First-principles data

- NH4HCO2 (space group No. 7): HSE06 hybrid DFT calculated smallest direct gap 6.46 eV
- LiInO2 (space group I41/amd): AFQMC on cohesion (against r²SCAN) change in cohesive energy on going from DFT to auxiliary-field QMC 0.06 eV per atom
- Fe5B3 (space group No. 140): PBEsol+DMFT at 600 K with a fixed double counting, paramagnetic charge gap of the paramagnetic DMFT solution 0.0 eV, mass renormalisation factor within DMFT 2.48, Sommerfeld coefficient γ per formula unit from DMFT 104.5 mJ/(mol K²), maximum root-mean-square z component of the instantaneous local moment in DMFT 2.00 μB, largest PM-state long-lived site magnetic moment along one axis calculated with DMFT 1.03 μB
- CdZn2O3 (space group Imm2), gap: HSE06, wavelength: 589, thickness: 500: r²SCAN+rVV10 with independent particles and HSE06's gap, where absorption reaches 1 per μm E(α = 1 μm⁻¹) 1.72 eV
- epsilon-TaN (space group No. 189): r2SCAN meta-GGA calculated density 14.25 g cm⁻³, formation energy with respect to competing phases -108 meV atom⁻¹, cohesive energy 7.73 eV per atom, DOS at the Fermi level 0.08 per eV per atom; vs experiment: density = 13800 kg/m³ (ε, hexagonal), cohesive energy = 7.8 eV per atom (hexagonal, atomization enthalpy at 298 K, thermochemical cycle)
- PbZrO4 (space group No. 13): DFT (PBEsol) magnetic moment 0.00 μB per atom
- SrMn4O8 (space group C2/m): r2SCAN meta-GGA maximum atomic magnetic moment μ_max 3.22 μB, saturation magnetization 0.00 T, lowest energy among non-FM spin configurations, referenced to FM -16 meV per magnetic atom
- KMgBO3 (space group No. 198): HSE06 hybrid DFT calculated smallest direct gap 6.37 eV
- YHf2N3 (space group No. 164): r2SCAN meta-GGA calculated density 10.90 g cm⁻³, formation energy with respect to competing phases 16 meV atom⁻¹, DOS at the Fermi level 0.25 per eV per atom
- CaBe2Ge2-type ThNi2P2: PBEsol+DMFT at 600 K with a fixed double counting magnetic-ion PDOS normalized to the total DOS at the poorer DMFT gap edge (0 when the gap is absent or determined by a wide band) 0.00 %
- ThWB4 (space group No. 65): r2SCAN meta-GGA magnetic moment 0.00 μB per atom
- Y2S3 (space group No. 62): r2SCAN meta-GGA volume 21.6 Å^3/atom; vs experiment: Y2S3 (P21/m): volume = 23.57 Å³/atom (293 K, diffraction)